Simulation summary

Within r2SCAN, beta-iron disilicide (under 2 GPa pressure) is found to have a V/N of 12 Å³/atom. Experimentally, FeSi2 (Cmce) at ambient pressure has a volume of 12.54 Å³/atom (diffraction).